LaAgTi₂O₆ [P4/mmm], +3.6% biaxial strain in the (001) plane by PBEsol+U (remark: doubtful) → mean electron effective mass 0.73 electron masses
CoPd2Fe [P4/mmm] by EAM (force field) (remark: without LO-TO splitting) → highest zone-center phonon frequency 252 cm⁻¹
FeCo₂Ni₃ [P2/m], +1% biaxial strain in the (001) plane by MACE-MPA-0 (machine-learned potential) → volume 11.3 Å³ per atom
hcp Au [P63/mmc] by SevenNet-l3i5 (machine-learned potential) (remark: without LO-TO splitting) → highest zone-center phonon frequency 107 cm⁻¹
matlockite-type SrFCl [P4/nmm], +2.4% biaxial strain in the (001) plane by DFT (PBE) → mean electron effective mass 0.39 electron masses
Zn₂SSe [Cm], +1.8% shear strain between [001] and [010] by DFT (PBEsol) → theoretical band gap 1.57 eV
CdMn2ZnTe4 [Pm] by DFT (PBE) (remark: doubtful: the gap is so narrow that the bands may be inverted) → hole mass (harmonic mean over directions) 0.184 m_e
quartz (SiO₂) [P3₂21] by PW91 → theoretical band gap 5.76 eV [measured: band gap = 9.0 eV (quartz, approximate)]
Ga6P4SbAs [Pm] by revPBE → hole mass (harmonic mean over directions) 0.181 m_e
tetragonal PbTiO3 [P4mm], -0.75% uniaxial strain along [110] by GW (G₀W₀@LDA) → theoretical smallest direct gap 4.324 eV
GeSiO₄ [Cm], Cm order with 75% unlike pairs by MACE-MPA-0 (machine-learned potential) → volume 19.3 Å³ per atom
m-Ni₄B₃, -1% biaxial strain in the (100) plane by vdW-DF-C09 → density of states within about 0.4 eV of the Fermi level 0.431 states/eV per atom, energy relative to the unstrained cell 2.201 meV/atom, mean in-plane stress, positive in tension -4.564 GPa
Mg3ZnO4 [Pm-3m] by HSE06@PBE → theoretical band gap 4.21 eV
ScBi₂FeO₆ [R3], +3% biaxial strain in the (0001) plane, other dimensions held by DFT (PBE) → largest spin moment on one atom 3.920 μB, hole mass (harmonic mean over directions) 3.201 m_e, energy relative to the unstrained cell 21.03 meV/atom, mean in-plane stress, positive in tension 7.548 GPa
TaW₂O₈ [Amm2], +0.8% uniaxial strain along [010] by DFT (PBE) → density of states within about 0.4 eV of the Fermi level 0.194 states/eV per atom
RbO₄Cl [F4̄3m] by PET-OMat-S (machine-learned potential) → volume 19.9 Å³ per atom [measured: volume = 18.65 Å³/atom (diffraction)]